Calculated properties

* orthorhombic PdTiSi (space group Pnma): r²SCAN unit cell dimension a 6.337 Å, unit cell dimension b 3.767 Å, lattice constant c 7.388 Å, volumetric mass density 6.868 g cm⁻³, mean NN distance 2.482 Å, minimum distance between any two atoms 2.407 Å; vs experiment: a = 6.324, b = 3.779, c = 7.394 Å (quoted from experiment, on the paper's own axes)
* monoclinic K2HOBr (space group P21/m), (100) surface plane, 6.3 Å film: r²SCAN EA 0.71 eV
* HfNi4P2 (space group P42/mnm), (001) surface, 8.8 Å film: r²SCAN work function Φ 4.56 eV
* tetragonal NbTiZrN3 (space group I4mm), neutral Nb_Zr center, 30-atom cell: r²SCAN average nearest-neighbor outward relaxation at the defect site -0.004 Å, maximum change in position of a host atom 0.068 Å
* tetragonal CuAgW (space group I4mm), (110) surface plane, 13.5 Å film: EAM (force field) specific surface energy 1.68 J m-2
* tetragonal Ag2Mg6Ba (space group P4/mmm), neutral Mg_Ag center, 36-atom cell: mBEEF average DOS within approximately ±0.4 eV of the Fermi level 0.486 states/eV per atom
* gamma2-Al8Mn5, vanadium-for-Al substitution (next to 9 Al and 3 Mn), 1 in 16: BEEF-vdW (remark: doubtful) average DOS within approximately ±0.4 eV of the Fermi level 0.776 states/eV per atom, spin polarisation near the Fermi level 9.80 %, total magnetization of the cell 21.67 μB, maximum local spin moment 2.629 μB
* tetragonal ScY4Sb5 (space group I4/m), (100) surface plane, 19.1 Å film: r²SCAN (remark: doubtful) work function Φ 4.18 eV
* tetragonal W2V (space group I4/mmm), (001) surface plane, 13.9 Å film: r2SCAN+rVV10+SOC specific surface energy 4.85 J m-2
* tetragonal Cr2WTiN2 (space group P4mm): r²SCAN average DOS within approximately ±0.4 eV of the Fermi level 0.398 states/eV per atom
* CePt2 (space group Fd-3m), Ni substituting for Pt, 1 in 16: r2SCAN+SOC average DOS within approximately ±0.4 eV of the Fermi level 0.963 states/eV per atom, total magnetization of the cell 7.829 μB, maximum local spin moment 0.966 μB, magnitude of the largest atomic orbital magnetic moment 0.192 μB
* cubic CoLiC4O4 (space group P-43m), B_C center, 6.25% B: r²SCAN unit cell dimension a 5.526 Å, mean nearest-neighbor distance d_NN of the dopant site 1.229 Å, relative change in mean atomic volume -1.872 %
* orthorhombic W2TaHfSi2 (space group Fmm2), (110) surface plane, 6.5 Å film: HISS work function Φ 4.14 eV
* trigonal Ga3RhSc3Si2 (space group P31m): r2SCAN+D3(BJ)-ATM average DOS within approximately ±0.4 eV of the Fermi level 0.304 states/eV per atom
* tetragonal InPtMg2Sr (space group I4mm), neutral V_Sr center, 25-atom cell, from the pure elements: r²SCAN formation enthalpy 2.23 eV
* orthorhombic AuUCsTe3 (space group Cmcm), (110) surface plane, 12.5 Å film: r²SCAN EA 4.16 eV
* ZrCuGe2 (space group P4/nmm): r²SCAN average DOS within approximately ±0.4 eV of the Fermi level 0.363 states/eV per atom
* monoclinic Sn5Se5S (space group C2/m), (100) surface plane, 12.2 Å film: PBEsol work function Φ 5.13 eV
* rhombohedral Sc2SiS (space group R-3m): PBEsol Debye temperature from elastic constants 420.5 K
* orthorhombic InSc2Y3N6 (space group Cmmm), (010) surface plane, 7.1 Å film: LDA ionization potential (IP) 3.39 eV
* monoclinic ZrSc5Sb6 (space group C2/m), (010) surface plane, 12.3 Å film: PBEsol specific surface energy 1.15 J m-2
* monoclinic Al4NiPt4Ru3 (space group Cm), Pb_Pt center (next to 3 Al and 5 Ru), 1 in 12: HSE06 (remark: doubtful: it includes the strain energy of another functional's geometry) substitution energy E_sub 1.59 eV
* hexagonal Al2GaLa2Ge (space group P-6m2), (11-20) surface plane, 8.6 Å film: PET-OMAD-S (machine-learned potential) specific surface energy 0.96 J m-2
* trigonal NbTa2 (space group P-3m1): v2-sregTM optical reflectance for 589 nm light 47.51 %, index of refraction at 589 nm 2.586, optical extinction coefficient at a wavelength of 589 nm 2.616, index of refraction at 193 nm 1.075, optical extinction coefficient at a wavelength of 193 nm 3.029